Simulation summary

We ran DFT-HSE06 on langasite-type Ba3Ga3TaSi2O14 and found that its calculated E_gap is 5.63 eV.
We ran DFT-HSE06 on In2GeSe4 (I222, no. 23) and found that its calculated E_gap is 1.57 eV.
When BaAs2S4 (P21/c, no. 14) is calculated with HSEsol, the calculated E_gap is 2.37 eV.
We ran DFT-r2SCAN on Li7FeTa8O24 (P1, no. 1) and found that its calculated E_gap is 0.25 eV.
When Cs2Te3 (Cmc21, no. 36) is calculated with DFT-HSE06, the calculated E_gap is 1.26 eV.
When ScWN3 (R3c, no. 161) is calculated with r2SCANh, the calculated E_gap is 2.45 eV.
We ran DFT-HSE06 on Mg5SeS4 (I4/mmm) and found that its calculated E_gap is 3.52 eV.
We ran optB86b-vdW on 1T-TiSeS (P3m1, no. 156) and found that its calculated E_gap is 0.00 eV.
When Mg2Cd2TeSe3 (C2) is calculated with DFT-HSE06, the calculated E_gap is 2.34 eV.
When MgZn15Ta8N24 (P1, no. 1) is calculated with r2SCANh, the calculated E_gap is 3.48 eV.
We ran DD-RSH-CAM with spin-orbit coupling on Cs2HfO3 (Cmcm, no. 63) and found that its calculated E_gap is 7.14 eV.
When Sr12YCu12Sc11Se36 (C2/m, no. 12) is calculated with DFT-r2SCAN, the calculated E_gap is 0.97 eV.
When AgAu(CN)4 (P2/c, no. 13) is calculated with DFT-HSE06, the calculated E_gap is 4.07 eV.
When LiZn14Ge16AsO48 (R3) (no spin) is calculated with r2SCANh, the calculated E_gap is 3.29 eV.
When austenitic Ni2MnGa is calculated with DFT-r2SCAN, the calculated E_gap is 0.00 eV. As measured, Ni2MnGa (phase not stated) has a band gap of 0 eV (metallic, no gap).
We ran DFT-HSE06 on SrErAuSe3 (Cmcm) (remark: 4f levels left out) and found that its calculated E_gap is 2.01 eV.
We ran DFT-HSE06 on Ba3CaNb2O9 (P-3m1) and found that its calculated E_gap is 4.30 eV.
We ran DFT-HSE06 on NaNd3GeS7 (P63) (remark: 4f levels left out) and found that its calculated E_gap is 2.90 eV.
When B2S3 (P21/c, no. 14) is calculated with DFT-HSE06, the calculated E_gap is 2.87 eV. In the lab, B2S3 (phase not stated) shows a band gap of 3.7 eV.
When TiTaRu2 (Fm-3m, no. 225) is calculated with DFT-r2SCAN, the calculated E_gap is 0.00 eV.
When Cd2FeI6 (P-31m, no. 162) is calculated with DFT-HSE06, the calculated E_gap is 2.95 eV.
We ran DFT-PBEsol on Sc2SbS (R-3m, no. 166) and found that its calculated E_gap is 0.00 eV.
When Al4SiC4 (P63cm, no. 185) is calculated with DFT-HSE06, the calculated E_gap is 2.20 eV. Measurements on Al4SiC4 (hexagonal wurtzite-type Al4SiC4, P63mc) find a band gap of 2.5 eV (phase modulated spectroscopic ellipsometry).
We ran HSE06 with spin-orbit coupling on MgSnSb2 (I-42d) and found that its calculated E_gap is 0.81 eV.